Computed values

Within r2SCAN+rVV10, ScNa3Cl6 (P1, No. 1) is found to have a ΔE$_f$ of -2.27 eV per atom.

Within r²SCAN, Al$_{12}$CaBa$_7$GeO$_{24}$ (R3m) is found to have a V/N of 19.7 A^3/atom.

Within r²SCAN, Hg$_4$Zr$_4$Sc$_3$B$_{12}$ (P-3m1) is found to have a magnetic moment per atom of 0.00 μB per atom.

Within r²SCAN, GaZn$_2$MgLiO$_5$ (C2) is found to have a ρ of 4.54 g/cm³, an E$_{compound}$ − E$_{competing}$ phases of 37 meV per atom and a crystal binding energy relative to isolated atoms of 4.41 eV per atom.

Fe$_9$AcSi$_4$ (R-3m) was studied in r²SCAN, where its E$_{surf}$ for the lowest-energy termination of the most easily formed face equals 0.84 J m⁻² and its electron work function for the energetically most favorable surface orientation and termination equals 3.10 eV.

Within r²SCAN, the InCu$_5$Gd(0001) surface (R-3m) is found to have an E$_{ad}$ of H using r²SCAN of -0.61 eV, a CO adsorption energy (r2SCAN) of -1.69 eV and a ΔE(H*) − ΔE(CO*) computed with r2SCAN of 1.08 eV.

Within r²SCAN, strontium monosilicide (P2$_1$2$_1$2$_1$) is found to have a magnetic moment per atom of 0.00 μB per atom.

Within r²SCAN, Ti2BN (P-3m1) is found to have a ΔE$_f$ of -1.39 eV per atom.

Within the study of adsorption in HSE06+D4 (starting from r2SCAN's structures), the ordered Ga$_{0.5}$Al$_{1.5}$O$_3$(0001) surface (R-3c) (slab: large) is found to have a HSE06-D4 adsorption energy of OH of 1.36 eV.

BaPdSnSe4 (I4/mcm) was studied in HSE06, where its theoretical bandgap equals 1.79 eV.

Within r²SCAN, LuZnBe(PO4)F4 (I-4m2) is found to have a G-modulus of 54 GPa and a Young's modulus of 143 GPa.

Experimentally, CuAl (C2/m) has a volume of 14.03 Å³/atom (diffraction). CuAl (Pmma) was studied in r²SCAN, where its V/N equals 12.9 A^3/atom.